Formula & Symmetry & Case & Method & Result & observed \\
\hline
Si3C2Ge & Pmm2 & neutral Si-on-Ge antisite, 24-atom cell & DFT-PBE & N(E) within ~0.4 eV of E$_F$ 0.130 states/eV per atom & - \\
Pt2 S1 Se4 Te1 Ti1 & - & two-dimensional (2D) nanosheet & revPBE & VBM depth below vacuum 4.65 eV & - \\
LiAsSe2 & C2/m & (110) surface, 5.4 Å film & HSE06+D3(BJ) & calculated electronic band gap 0.66 eV & bulk LiAsSe2 (Cc): band gap = 1.06 eV (powder) \\
HfS2 & P63mc & sheet, 2 layers & PBE+D3(BJ) & electron affinity χ 5.17 eV & - \\